Computed values

compound, symmetry, case, measured, method, remark, result
Na3BrI2, "P-3m1, No. 164", biaxially strained by +2% in the (0001) plane, -, PBE0@PBE, -, calculated minimum direct energy gap 5.068 eV
InBiSb4Se6Te3, -, sheet, -, DFT-PBEsol, doubtful, ionization potential 5.38 eV
Zn2Ni7CoLa2, "P-6m2, No. 187", biaxially strained by +3% in the (0001) plane, -, DFT-PBEsol, -, unit-cell parameter a 5.188 Å; cell parameter along the c axis 7.619 Å; density 8.214 g/cm^3; avg. NN distance r_NN 2.501 Å; minimum first-shell coordination distance d_min of Zn 2.440 Å; maximum first-shell bond length around zinc 2.457 Å
ordered In1.5Al0.5NP, "Cmm2, No. 35", -, -, DFT-r2SCAN, doubtful, mean density of states in a window of roughly ±0.2 eV centred on E_F 0.039 states/eV per atom
hexagonal La2O3, -, biaxially strained by +1% in the (0001) plane, -, DFT-PBE, -, energy relative to the unstrained structure 2.105 meV per atom; average in-plane stress (tensile positive) 2.124 GPa
AgY, "Cmcm, No. 63", -, "AgY (B2 (CsCl type), Pm-3m): band gap = 0 eV (a metal, no gap)", DFT-r2SCAN, -, calculated band gap 0.00 eV
Pb3Si, P-4m2, -, -, SevenNet-0 (machine-learned potential), doubtful: it relaxed to a cell whose proportions differ from the given one's by over 8%, Hill shear modulus 3.83 GPa; VRH-averaged elastic modulus E 11.00 GPa; elastic stiffness constant C11 30.38 GPa; elastic stiffness constant C12 23.78 GPa; elastic stiffness constant C13 27.75 GPa; elastic stiffness constant C33 42.38 GPa
ordered AlP0.375As0.625, "R3m, No. 160", "+2% (0001) biaxial strain, out-of-plane dimension fixed", -, DFT-PBEsol, -, reciprocal of the direction-averaged inverse hole effective mass 0.303 m0; energy relative to the unstrained structure 9.852 meV per atom; average in-plane stress (tensile positive) 3.503 GPa
TaFeO4, "Cmm2, No. 35", -, -, DFT-r2SCAN, not the ground state, net magnetic moment μ 0.83 Bohr magnetons per atom
BaSrMn3F10, C2/m, -, -, PBE+U, -, mean atomic volume 14.9 Å3/atom
YSc2In2N5, R3m, +2.4% biaxial strain in the (0001) plane, -, DFT (LDA), -, effective mass of electrons 0.38 m0
GaNiCe, "P-62m, No. 189", -, -, DFT (LDA), -, mean density of states in a window of roughly ±0.2 eV centred on E_F 0.992 states/eV per atom
B2 RuSc, "Pm-3m, No. 221", biaxially strained by +2% in the (111) plane, -, DFT-PBEsol, -, lowest zone-center optical phonon frequency (negative if imaginary) 207.5 cm-1
Ca2K3Cl7, "I4/mmm, No. 139", -, -, DFT-PBEsol, -, density 2.020 g/cm^3; avg. NN distance r_NN 2.792 Å; unit-cell parameter a 5.296 Å; cell parameter along the c axis 26.13 Å; mean radius of the first coordination shell around the potassium site 3.607 Å
Si2N2O, "Cmc2_1, No. 36", biaxially strained by -1.2% in the (010) plane, -, DFT-PBEsol, -, maximum first-shell bond length around silicon 1.730 Å; strain perpendicular to the (010) plane 0.540 %
PdPtTe2, P-3m1, -, -, DFT-PBEsol, -, lowest zone-center optical phonon frequency (negative if imaginary) 56.85 cm-1
Bi2Mn2Ba, "I4/mmm, No. 139", biaxially strained by +2.4% in the (100) plane, -, DFT (LDA), -, net magnetic moment μ 0.00 Bohr magnetons per atom
Ru2TaTi, "P4/mmm, No. 123", biaxially strained by -0.5% in the (001) plane, -, DFT-PBE, -, calculated band gap 0.00 eV
GeBi2Se2Te2, Pmm2, -, -, optB88-vdW, -, formation enthalpy -0.14 eV/atom
ordered Mg0.25Zn0.75O, "Cc, No. 9", "-3% (001) biaxial strain, out-of-plane dimension fixed", -, DFT (LDA), -, effective mass of electrons 0.24 m0
Mo7Ti, "P2/m, No. 10", -, -, PW91, -, mean density of states in a window of roughly ±0.2 eV centred on E_F 0.554 states/eV per atom
ordered Na0.5Li0.5Cl, "P4/mmm, No. 123", -, -, DFT-PBEsol, -, unit-cell parameter a 3.804 Å; cell parameter along the c axis 5.376 Å; density 2.152 g/cm^3; avg. NN distance r_NN 2.688 Å
Sn2MgCa2Sr, "Pmn2_1, No. 31", -, -, vdW-DF-cx, doubtful: it includes the strain energy of another functional's geometry, formation enthalpy -0.56 eV/atom
Ni6PtCoSi4, "Pm, No. 6", -, -, DFT-PBE, -, unit-cell parameter a 5.139 Å; b 3.721 Å; cell parameter along the c axis 7.237 Å; density 8.621 g/cm^3; avg. NN distance r_NN 2.324 Å; lattice angle β of the conventional cell 90.31 °
ordered Hf0.25Zr0.75Si, "Pm, No. 6", -, -, DFT-PBEsol, -, mean distance between the hafnium site and the 7 closest atoms 2.755 Å
mitrofanovite Pt3Te4, -, -, volume = 23.21 Å³/atom (diffraction), rev-vdW-DF2, -, mean atomic volume 23.9 Å3/atom
GeInSbTe4, -, "sheet, on the lattice of GeBiSbTe4", -, DFT (LDA), doubtful, ionization potential 5.50 eV
MgHf2O5, Cmcm, at 5 GPa, -, DFT-HSE06, -, calculated band gap 6.67 eV
Ir3PtGe4, "Pm, No. 6", -, -, DFT-PBEsol, -, mean atomic volume 15.6 Å3/atom
Zn2Pd2Y3Li, "R-3m, No. 166", keeping the LiY3Pd2Cd2 lattice, -, DFT-PBE, -, mean density of states in a window of roughly ±0.2 eV centred on E_F 0.825 states/eV per atom
ordered Mg0.5Cd0.25Zn0.25O, "P4mm, No. 99", -, -, r²SCAN+D4, -, effective mass of electrons 0.28 m0
CoMgO2, "Pmmm, No. 47", keeping the CdCoO2 lattice, -, DFT-PBE, -, maximum atom-resolved spin moment 2.499 Bohr magnetons